Computed values

Within PET-OMat-S (machine-learned potential), Cr₂InC [P6₃/mmc, hexagonal] is found to have a stiffness matrix element C44 of 74.71 GPa, a Poisson's ratio (Voigt–Reuss–Hill average) of 0.241, a speed of sound (longitudinal, polycrystalline) of 5.254 km s⁻¹, a shear sound speed (polycrystalline) of 3.068 km s⁻¹ and a Debye temperature from elastic wave velocities of 432.5 K.
Mo₆Ni₇ [R3̄m, rhombohedral] (+1% [11̄00] uniaxial strain) was studied in r2SCAN, where its N(E) within ~0.4 eV of E_F equals 1.140 states/eV per atom, its E(ε) − E(0) equals 0.838 meV per atom and its stress along the uniaxial loading direction (positive for tension) equals 2.179 GPa.
VNi₅ [F4̄3m, cubic] (lattice parameters set to TaNi₅ values) was studied in AM05, where its N(E) within ~0.2 eV of E_F equals 0.920 states/eV per atom.
TiMo₅Ir₂ [P4̄m2, tetragonal] was studied in MACE-MPA-0 (machine-learned potential), where its lowest ω_opt(Γ) (< 0 if imaginary) equals 32.10 1/cm.
Ag₃TlHfS₄ [P4̄3m, cubic] was studied in r2SCAN, where its compression modulus equals 37 GPa.
hexagonal close-packed Ni (-3% biaxial strain parallel to (101̄0), zero out-of-plane strain) was studied in MEAM (force field) (remark: without LO-TO splitting), where its highest optical phonon frequency at Γ equals 359 1/cm.
Within r²SCAN+rVV10, PdAg2Sn4 [C2/m] is found to have a computed band gap E_g of 0.00 eV.
Within PET-OMat-S (machine-learned potential), GaAl6BN8 [P3m1] is found to have a lowest ω_opt(Γ) (< 0 if imaginary) of 84.36 1/cm.
MnRhTe [F4̄3m, cubic] was studied in SevenNet-l3i5 (machine-learned potential) (remark: without LO-TO splitting), where its highest optical phonon frequency at Γ equals 187 1/cm.
Within r2SCAN, Sc2Sb2Se3Te3 [Imm2] is found to have a ΔH_f of -0.67 eV per atom.
Within GFN1-xTB (tight binding), TaNb₂ZrS₈ [P6̄m2, hexagonal] (remark: doubtful: it relaxed to a cell whose proportions differ from the given one's by over 8%) is found to have a volume per atom of 17.9 Å³/atom.
Within N12, Cu₄Ag₂Al₉ [C2/m, monoclinic] (+0.75% [010] uniaxial strain) is found to have a N(E) within ~0.4 eV of E_F of 0.328 states/eV per atom, an E(ε) − E(0) of 0.236 meV per atom and a stress along the uniaxial loading direction (positive for tension) of 0.989 GPa.
Within GFN1-xTB (tight binding), PbGe₉ [I4̄m2, tetragonal] (-0.5% equibiaxial strain in (100)) is found to have a N(E) within ~0.2 eV of E_F of 0.081 states/eV per atom, an E(ε) − E(0) of 0.394 meV per atom and a half-trace of the in-plane stress tensor (compression negative) of -0.455 GPa.
Within PBEsol, Lu₂NiIrAl₄ [Amm2, orthorhombic] (+1.5% equibiaxial strain in (010)) is found to have a volume per atom of 17.5 Å³/atom.
Within r2SCAN, Ba₃Al₂In₄ [C2/m, monoclinic] (external pressure of 1.5 GPa) is found to have a N(E) within ~0.2 eV of E_F of 0.457 states/eV per atom.
Within PBEsol, Al₅P₄Sb [R3m, rhombohedral] (-0.75% [0001] uniaxial strain) is found to have a volume per atom of 21.9 Å³/atom.
Within PBEsol, Fe₅Co₄Ni [P4/m, tetragonal] (sheared by +3% between the [100] and [001] axes) is found to have a mean nearest-neighbour distance of 2.387 Å, a shortest Co–neighbor distance in the first coordination shell of 2.381 Å and a maximum first-shell bond length around cobalt of 2.461 Å.
Within r2SCAN, Hg₃SeTe₂ [I4̄m2, tetragonal] (remark: without LO-TO splitting) is found to have a highest optical phonon frequency at Γ of 148 1/cm.
rhombohedral perovskite KNbO₃ was studied in HSE06, where its volume per atom equals 13.0 Å³/atom. Measurements on KNbO3 (P4mm) find a volume of 12.98 Å³/atom (diffraction).
Within PBEsol, Ti₆SnBi₂ [P6̄2m, hexagonal] is found to have a ΔH_f of -0.21 eV per atom.
Within WC, Ti₇NbS₈ [P6̄m2, hexagonal] is found to have a N(E) within ~0.4 eV of E_F of 0.413 states/eV per atom.
Within PBEsol+DMFT, A15 V₃Au (-2% [110] uniaxial strain) is found to have a largest long-lived d-shell local moment in the paramagnetic state of 0.539 μB, a largest equal-time local magnetic moment of any d shell of 1.990 μB and a mass enhancement m*/m of 1.520.
stannite Cu2CdSiTe4 [I-42m] (-1.2% biaxial strain in the (110) plane) was studied in PET-OMat-S (machine-learned potential), where its E(ε) − E(0) equals 2.097 meV per atom and its half-trace of the in-plane stress tensor (compression negative) equals -1.001 GPa.
Fe₂TlS₂ [I4/mmm, tetragonal] was studied in MS-PBEl, where its volume per atom equals 17.5 Å³/atom.
Nb₂WGe₂ [P4/mbm, tetragonal] was studied in PBEsol, where its stiffness matrix element C33 equals 276.6 GPa, its stiffness matrix element C44 equals 136.6 GPa, its Poisson's ratio (Voigt–Reuss–Hill average) equals 0.285, its speed of sound (longitudinal, polycrystalline) equals 5.706 km s⁻¹, its shear sound speed (polycrystalline) equals 3.127 km s⁻¹ and its Debye temperature from elastic wave velocities equals 412.9 K.
Within MACE-MPA-0 (machine-learned potential), MnCo₃Pd [Imm2, orthorhombic] is found to have a ΔH_f of 0.09 eV per atom.
Within r²SCAN+rVV10, Sn₃Br₂I₄ [P3̄m1, trigonal] (external pressure of 2 GPa) is found to have a relative change in volume ΔV/V_0 of -8.733 %.
Within MEAM (force field), CoCu₂ [P3̄m1, trigonal] (-3% equibiaxial strain in (0001)) is found to have an E(ε) − E(0) of 22.36 meV per atom and a half-trace of the in-plane stress tensor (compression negative) of -11.07 GPa.
ZnSc₂SnO₆ [R3, rhombohedral] was studied in MACE-MPA-0 (machine-learned potential), where its volume per atom equals 12.0 Å³/atom.
Mg3TeSe2 [Immm] (-1% biaxial strain in the (010) plane) was studied in HSE06, where its computed band gap E_g equals 1.50 eV.
Sr₂Ag₂MnO₂Se₂ [I4/mmm, tetragonal] was studied in r2SCAN, where its stiffness matrix element C13 equals 44.57 GPa, its stiffness matrix element C33 equals 91.06 GPa, its stiffness matrix element C44 equals 30.98 GPa, its highest spin magnetic moment among all atomic sites equals 4.097 μB, its Poisson's ratio (Voigt–Reuss–Hill average) equals 0.281 and its speed of sound (longitudinal, polycrystalline) equals 4.343 km s⁻¹.
Within LDA, LuPb [I4₁/amd, tetragonal] is found to have a volume per atom of 24.8 Å³/atom.